Calculated properties

calcite-type GaBO3 [R-3c] by DFT (PBE) → elastic stiffness coefficient c33 255.4 GPa, elastic stiffness coefficient c44 76.99 GPa, ν_VRH 0.273, longitudinal wave velocity of the polycrystalline aggregate 8.112 km s⁻¹, aggregate shear-wave velocity VS 4.535 km s⁻¹, Debye temperature derived from elastic moduli 725.0 K
PtNiGe [Pm], ε_biax = +0.8% in the (010) plane by PET-OMat-S (machine-learned potential) → energy relative to the unstrained structure 0.605 meV per atom, ⟨σ∥⟩ (tension positive) 0.714 GPa
GeC7 [P-43m], ε_biax = -0.5% in the (001) plane by GFN1-xTB (tight binding) → directional harmonic mean hole mass ⟨1/mh*⟩⁻¹ 0.463 m₀, energy relative to the unstrained structure 0.869 meV per atom, ⟨σ∥⟩ (tension positive) -3.922 GPa
Al2AsSb [R3m], ε_biax = +1% in the (11-20) plane by DFT (PBE) → lattice strain Δd/d0 of the (11-20) planes -0.554 %
HfTa2WC4 [R3m] by AM05 (remark: doubtful: it includes the strain energy of another functional's geometry) → formation enthalpy -0.57 eV/atom
Ga3AlN4 [P3m1] by HSE06@PBE → computed energy band gap 3.40 eV [expt.: Ga3AlN4 (alloy, P63mc): band gap = 3.95 eV (film, 106 nm, 300 K, spectroscopic ellipsometry)]
Ga2NAs [P3m1] by RPBE → V/N 17.9 Å³/atom
Mg3PAs [Cmme] by PET-MAD-S 1.6 (machine-learned potential) (remark: without LO-TO splitting) → top zone-centre optical mode 380 cm⁻¹
CoCuZn4Hg4 [Cmm2], -1.2% [100] uniaxial strain by DFT (PBE) → lattice parameter a 5.940 Å, lattice parameter b 8.359 Å, unit-cell edge length c 16.62 Å, mass per unit volume 9.551 g cm⁻³, avg. NN distance rNN 2.512 Å, minimum first-shell distance around Cu 2.447 Å
GaB3As2Sb2 [P3m1], under 8 GPa pressure by DFT (LDA) → computed energy band gap 0.00 eV
SrCuMnF6 [P-31c] by PBE+U → net spin moment 0.44 Bohr magnetons per atom
WMoS2Te2 [P-6m2], under 4 GPa pressure by DFT (LDA) (remark: without LO-TO splitting) → top zone-centre optical mode 414 cm⁻¹
W4S5Se3 [P3m1] by PBE+D3(BJ) → mass per unit volume 8.568 g cm⁻³, avg. NN distance rNN 2.451 Å, lattice parameter a 3.199 Å, unit-cell edge length c 24.77 Å, mean W-site bond distance (CN = 6) 2.456 Å
HfNbO4 [P4/mmm] by DFT (PBE) → average DOS within approximately ±0.2 eV of the Fermi level 0.781 states/eV per atom
HfTi3VN5 [Cm], +2% equibiaxial strain in (100), other strain components zero by MACE-MPA-0 (machine-learned potential) → energy relative to the unstrained structure 13.57 meV per atom, ⟨σ∥⟩ (tension positive) 10.49 GPa
Pb [Fm-3m] by DFT (r2SCAN) → V/N 31.2 Å³/atom [expt.: volume = 30.32 Å³/atom (diffraction)]